Computed values

Formula  Space group  System  Functional  Remark  Result  experiment
GaMo2C  R3m  (11-20) face, 6.0 Å film  GGA-PBEsol  -  E_vac − E_F 4.00 eV  -
Al5Ru  I4/mcm  -  PBEsol+DMFT  -  largest screened d-shell local moment in the paramagnetic phase 0.061 μ_B; max. instantaneous d moment 1.353 μ_B  -
Al2CuPt3  P4/mmm  -  TASK  -  density of states within about 0.2 eV of the Fermi energy 0.290 states/eV per atom  -
Al7CuNiPt3  Amm2  neutral Al vacancy (VAl) (site 3 of 5), 24-atom cell  MS-PBEl  -  density of states within about 0.4 eV of the Fermi energy 0.508 states/eV per atom  -
ZrScSi  P4/nmm  neutral Sc on the Zr site (ScZr), 24-atom cell, from the pure elements  r²SCAN  -  formation enthalpy 0.02 eV  -
LiTlSSe  I212121  Zn substituting for Li, 25% Zn  HSE06  doubtful  calculated largest E_g near the Fermi energy 0.748 eV  -
AlNiLaMg  -  (110)-oriented film, about 8 Å thick (on the ordered crystal's own axes), with Ga for the outermost Al  r²SCAN  -  density of states within about 0.2 eV of the Fermi energy 0.667 states/eV per atom  -
Mo3WTaS10  Cm  2D sheet, 2 layers  r²SCAN  -  E_vac − E_F 5.94 eV  -
AuMn4C2As  P-6m2  (11-20) face, 5.9 Å film  HSE06  -  density of states within about 0.2 eV of the Fermi energy 0.240 states/eV per atom; DOS spin polarization near E_F 13.89 %; largest on-site spin moment 3.783 μ_B  -
Ru5V7  Cmmm  -  HSE06  -  density of states within about 0.4 eV of the Fermi energy 0.768 states/eV per atom  -
Pt4Co3W2  C2/m  -  HSEsol  -  net magnetic moment μ 0.48 μB per atom  -
Ti3ZrMg4O12  P-1  -  optPBE-vdW  doubtful  average electron effective mass 1.00 mₑ  -
Cr2CoSe4  C2/m  (001) face, 10.9 Å film  HSE06  doubtful  E_vac − E_F 5.26 eV  -
Ca8BiSbTe4Br2  C222  -  GGA-PBEsol  -  formation enthalpy -1.52 eV per atom  -
Si2N2O  Cmc21  H dopant on an O site (HO), 1 in 12  HSE12  -  calculated largest E_g near the Fermi energy 3.471 eV; calculated E_gap (HOMO-LUMO) 2.391 eV; net spin magnetisation per cell 1 μ_B; largest on-site spin moment 0.203 μ_B  -
Sn6Ru4Gd  I-42m  -  GGA-PBEsol  -  density of states within about 0.4 eV of the Fermi energy 0.593 states/eV per atom; DOS spin polarization near E_F -2.77 %; largest on-site spin moment 6.979 μ_B  -
IrCrTi2  P4/mmm  neutral Ti on the Ir site (TiIr), 32-atom cell, from the pure elements  BLYP  doubtful: it includes the strain energy of another functional's geometry  formation enthalpy 2.56 eV  -
K2Pb2AsSb  P3m1  (11-20) surface, 6.6 Å film  HSE06  -  γ_surf 0.31 J m⁻²  -
W2NCl8  P-1  Br substituting for Cl (site 4 of 4), 1 in 24  rVV10  -  ΔE_sub 0.36 eV  -
Ge5Si2C  Pm  -  GFN1-xTB (tight binding)  -  density of states within about 0.4 eV of the Fermi energy 0.201 states/eV per atom  -
Ta2N  P-31m  W dopant on a Ta site (WTa), 1 in 18  r²SCAN  -  cell parameter a 5.276 angstrom; lattice parameter c 4.935 angstrom; average nearest-neighbor distance at the 3-coordinate dopant site 2.132 angstrom; relative variation of the volume per atom -0.475 %  -
ZnHf4GeC2  P-6m2  Sc dopant on a Hf site (ScHf) (site 2 of 2), 1 in 16  MS1  doubtful: it includes the strain energy of another functional's geometry  ΔE_sub 0.29 eV  -
ZnCd5S4Te2  P3m1  Br dopant on a Te site (BrTe) (site 2 of 2), 1 in 8  HSE06  -  calculated largest E_g near the Fermi energy 0.928 eV; calculated E_gap (HOMO-LUMO) 0.000 eV  -
GaBa2LiS4  P21/m  -  HSE06  -  calculated largest E_g near the Fermi energy 3.106 eV; calculated E_gap (HOMO-LUMO) 3.106 eV  band gap = 3.54 eV (diffuse reflectance)